Simulation summary

According to PET-OMat-S (machine-learned potential), scandium trialuminide [Pm-3m, #221] (on the lattice of RhAl3) has a longitudinal speed of sound in a polycrystal of 9.190 km/s, a transverse speed of sound in a polycrystal of 5.402 km/s and an elastic Debye temperature of 730.8 K. According to HSE06@PBE, β-H2CdO2 (+1% biaxial strain in the (0001) plane) has a calculated band gap of 3.20 eV. Measurements on H2CdO2 (P-3m1) find a band gap of 4.45 eV (nanostructure, 40 nm, optical absorption). At the AM05 level, CsCl-type TaMo shows a density of states within about 0.2 eV of the Fermi level of 0.587 states/eV per atom. At the r²SCAN level, silver subfluoride (Ag2F) [P-3m1] (-1% uniaxial strain along [1-100]) shows a volume of 14.8 Å³ per atom. When unstrained Ag2F (P-3m1) is measured, the volume is 14.56 Å³/atom (diffraction). At the PBEsol level, TiRuAl2 [F-43m, #216] shows a formation energy of -0.56 eV per atom. According to PBEsol, B2 TiRu has a resistivity at 300 K of 5.2 μΩ cm. At the r²SCAN level, hcp rhenium (+1.2% biaxial strain in the (0001) plane) shows a resistivity at 300 K of 20.2 μΩ cm. Experimentally, unstrained Re (P63/mmc) has a resistivity of 17.2 μΩ cm (polycrystal, 273 K, handbook value). According to r²SCAN, NbCo2Al [P4/mmm, #123] has a formation energy of -0.27 eV per atom. At the PBEsol level, CrB-type calcium monosilicide [Cmcm, #63] (-0.8% biaxial strain in the (001) plane) shows a density of states within about 0.2 eV of the Fermi level of 0.456 states/eV per atom, a mean Fermi velocity of 3.728 10⁵ m/s, a Drude plasma energy (mean over directions) of 2.971 eV, a resistivity times mean free path, ρλ (mean over directions) of 25.07 10⁻¹⁶ Ω m², an energy relative to the unstrained cell of 1.100 meV/atom and a mean in-plane stress, positive in tension of -0.976 GPa. According to r²SCAN, TiTaCN [P3m1] has a resistivity at 300 K of 26.8 μΩ cm. According to AM05, CaCu5-type YCu5 [P6/mmm] has a formation energy of -0.17 eV per atom. According to PBEsol, RuCuNb2 [P4/mmm, #123] has a resistivity times mean free path, ρλ (mean over directions) of 9.743 10⁻¹⁶ Ω m², a resistivity times mean free path, ρλ (in the basal plane) of 7.912 10⁻¹⁶ Ω m², a resistivity times mean free path, ρλ (along c) of 18.14 10⁻¹⁶ Ω m², a Poisson's ratio (Hill average) of 0.381, a longitudinal speed of sound in a polycrystal of 5.418 km/s and a transverse speed of sound in a polycrystal of 2.374 km/s.